Calculated properties

Q: What does DFT (PBEsol) give for ordered Hf0.5Zr0.5SnO4 in P422, tetragonal (remark: doubtful)?
A: The hole mass (harmonic mean over directions) is 1.719 m_e.

Task: estimate the GFN1-xTB (tight binding) result for a sheet of ordered W0.5Mo0.5Se2 (in-plane ε_xx = ε_yy = +3%).
Answer: hole mass (harmonic mean over directions) 1.575 m_e, energy relative to the unstrained cell 18.36 meV/atom and mean in-plane stress, positive in tension 2.918 N/m

Task: estimate the SCAN result for wurtzite ZnS.
Answer: hole mass (harmonic mean over directions) 0.491 m_e
In experiments on ZnS (P63mc), the hole mass is 1.4 m_e (along c, top).

Q: What does DFT (PBEsol) give for ordered W0.75Mo0.25O3 in Pmm2, orthorhombic (+3% uniaxial deformation along [001]) (remark: doubtful)?
A: The hole mass (harmonic mean over directions) is 1.595 m_e.